DFT results

Calculations on RhRu2O6 (Pnnm, #58) with r2SCAN meta-GGA yield a largest atomic magnetic moment of 0.54 μ_B, a saturation magnetic polarisation J_s of 0.00 T, a Fermi-level spin polarization magnitude of 0.00 % and a magnetic energy difference ΔE = E_other − E_FM (lowest-energy other order) of -13 meV per magnetic atom. As measured, TiTe2 (P-3m1) has a volume of 26.76 Å³/atom (diffraction). With r2SCAN+rVV10, we obtain for TiTe2 (R-3m, #166) a cell volume per atom of 28.3 Å³/atom.